EV93 gives BaZnOTe in Cmcm a computed minimum vertical band gap of 2.034 eV.
HSE06 gives SrB2PtO6 in R-3 a computed minimum vertical band gap of 4.228 eV.
r²SCANh predicts that AcSBr in P4/nmm (+2.4% uniaxial strain along [001]) has a computed minimum vertical band gap of 4.416 eV, a strain-induced change in total energy of 4.209 meV per atom and a uniaxial tensile stress (negative in compression) of 1.797 GPa.
HISS+SOC gives Y3H3I2ClBr3 in Cm (on the lattice of Ac3H3I2ClBr3) a computed minimum vertical band gap of 4.668 eV.
r2SCAN gives Na4LiI5 in Immm a computed minimum vertical band gap of 4.504 eV.
HSE06 gives Al4AsSb3 in Pmm2 a computed minimum vertical band gap of 1.447 eV.
PBE0 predicts that SnGeSi6 in Pmm2 has a computed minimum vertical band gap of 1.555 eV.
r2SCAN gives Nowotny–Juza LiMgAs a computed minimum vertical band gap of 2.406 eV.
LDA predicts that CrVO4-type AlPO4 has a computed minimum vertical band gap of 5.283 eV.
HSE06 predicts that CdHg2Zn2S5 in R3m has a computed minimum vertical band gap of 1.276 eV.
revM06 gives Ruddlesden–Popper Sr3Ti2O7 in I4/mmm (-0.8% biaxial strain in the (001) plane) a computed minimum vertical band gap of 5.769 eV.
MVS predicts that K2ZrO3 in Cmmm has a computed minimum vertical band gap of 3.292 eV.
HSE06 gives LuKO2 in R-3m a computed minimum vertical band gap of 2.300 eV.
PBEsol+D3(BJ) gives rock-salt CdS (+0.5% strain applied along the [111] axis) (remark: doubtful: the gap is so narrow that the bands may be crossed or inverted) a computed minimum vertical band gap of 2.079 eV. Measurements on unstrained CdS (wurtzite, P63mc) find a band gap of 2.53 eV (300 K).
GAM gives BaSrCdF6 in Imm2 a computed minimum vertical band gap of 5.044 eV.
evGW@r²SCAN predicts that NaLaIn2Cl6 in R3 has a computed minimum vertical band gap of 7.599 eV.
PBEsol predicts that In3Ga2N5 in I-4m2 (remark: doubtful: the gap is so narrow that the bands may be crossed or inverted) has a computed minimum vertical band gap of 0.102 eV.
GW (G0W0 from HSE06) predicts that Ba3Sc2Cu2O5S2 in I4/mmm (-2.25% [001] uniaxial strain, lateral dimensions fixed) has a computed minimum vertical band gap of 3.265 eV. When unstrained Ba3Sc2Cu2O5S2 (I4/mmm) is measured, the band gap is 3.24 eV (powder, diffuse reflectance).
HSE06 gives AlBN2 in P-4m2 (at 10 GPa) a computed minimum vertical band gap of 4.481 eV.
LAK gives NaGaH2 in Cmcm a computed minimum vertical band gap of 1.610 eV.
PBEsol+U gives Tl2CdZnF6 in P4/mmm (at 6 GPa) a computed minimum vertical band gap of 3.737 eV.
vdW-DF-cx gives MgGa2Se2Te2 in C2 (biaxial ε∥ = +2%, (100) plane) a computed minimum vertical band gap of 1.350 eV.
LDA predicts that Ba2RhNbO6 in Fm-3m has a computed minimum vertical band gap of 1.045 eV.
mBJ gives NaSrZnBi in F-43m (same cell size and shape as NaSrHgBi) a computed minimum vertical band gap of 0.501 eV.